Calculated properties

RaSnCl3F3 in P1, no. 1
functional: r²SCAN
remark: doubtful: the cell and its end members may not have kept one structure
enthalpy of mixing ΔH_mix from the R-3 end members RaSnF6 and RaSnCl6: 27.94 meV per atom

K2NaBi in F-43m, no. 216
functional: GGA-PBEsol
remark: doubtful: two programs disagree under PBEsol; without LO-TO splitting
highest Γ-point phonon frequency: 135 cm^-1

Re2CoAl3 in P4/mmm
functional: HISS
lowest zone-centre optic mode frequency (negative when imaginary): 117.0 cm^-1

CuSn2 in Fm-3m, no. 225
functional: PET-OMAD-S (machine-learned potential)
E_f: -0.01 eV per atom

rhodium monoboride in P-6m2, no. 187
functional: MS2
out-of-plane (c-axis) ρλ product: 24.38 10⁻¹⁶ Ω m²

SrPbBr2Cl2 in P-4m2, no. 115
functional: MS1
E_f: -1.75 eV per atom

Na2InGaS4 in I-42m, no. 121
functional: r²SCAN
average volume per atom: 24.8 Å³ per atom

Pb3HgTe4 in C2/m, no. 12
functional: optB86b-vdW
remark: doubtful: it includes the strain energy of another functional's geometry
E_f: -0.27 eV per atom

Ni6SiSb in P4/mmm
functional: HSE
remark: without LO-TO splitting
highest Γ-point phonon frequency: 317 cm^-1

Pt2AgAu in P2/m
functional: HSE
E_f: -0.06 eV per atom

YPtInAl4 in P4/mmm, no. 123
functional: SevenNet-l3i5 (machine-learned potential)
average volume per atom: 19.3 Å³ per atom

Ba2Hf3S8 in C2/m, no. 12
functional: MVS
directionally averaged hole effective mass (harmonic mean): 1.577 m_e

InGaSSe in Cm, no. 8
functional: PBEsol on HSE06 bands with spin–orbit coupling
spherically averaged electron mobility μn (300 K): 187.5 cm² V⁻¹ s⁻¹
μn (∥ strain plane, avg., 300 K): 212.5 cm² V⁻¹ s⁻¹
electron mobility μe normal to the strain plane at room temperature: 137.6 cm² V⁻¹ s⁻¹
directionally averaged hole mobility at room temperature: 57.42 cm² V⁻¹ s⁻¹
average μh in the strain plane at room temperature: 73.46 cm² V⁻¹ s⁻¹
μh (300 K, perpendicular to the strained plane): 25.35 cm² V⁻¹ s⁻¹

BaAg2Si2 in I4/mmm, no. 139, -2% equibiaxial strain in (110)
functional: r²SCAN
mean density of states in a window of roughly ±0.2 eV centred on EF: 0.356 states/eV per atom
strain energy: 7.155 meV per atom
mean in-plane stress (negative in compression): -2.700 GPa

Pb3SnO in Pm-3m
functional: GGA-PBEsol
mean density of states in a window of roughly ±0.4 eV centred on EF: 0.283 states/eV per atom

AgSnBi in F-43m, no. 216
functional: GGA-PBEsol
average volume per atom: 26.5 Å³ per atom

Pb3CdTe4 in Pmmm
functional: GGA-PBEsol
average volume per atom: 31.8 Å³ per atom

Ir2CuZn in P4mm
functional: r²SCAN+rVV10
mean density of states in a window of roughly ±0.2 eV centred on EF: 0.678 states/eV per atom
mean magnitude of the group velocity on the Fermi surface: 3.799 10⁵ m/s
Voigt–Reuss–Hill shear modulus: 100.5 GPa
VRH Young's modulus: 262.0 GPa
C11: 433.4 GPa
C12: 127.4 GPa

ordered Si0.125Ge0.875 in P-4m2, no. 115, ε_[110] = -2%, uniaxial
functional: DFT-LDA
average volume per atom: 22.0 Å³ per atom

Al2GeS in I-42d, no. 122
functional: GGA-PBEsol
compression modulus: 66 GPa

MgTiAuLi in F-43m, no. 216
functional: rVV10
compression modulus: 84 GPa

B4P3Sb in P3m1, no. 156, ε_[1-100] = -0.5%, uniaxial
functional: PBEsol+D3(BJ)
strain energy: 0.316 meV per atom
uniaxial normal stress (compression negative): -1.315 GPa

zinc-blende BeS in F-43m
functional: AFQMC
E_coh: 4.571 eV per atom
measured: cohesive energy = 4.27 eV per atom (heats of formation)

KCuC2 in P4/mmm, no. 123
functional: HSE
average volume per atom: 23.0 Å³ per atom
measured: KCuC2 (P42/mmc): volume = 22.92 Å³/atom (diffraction)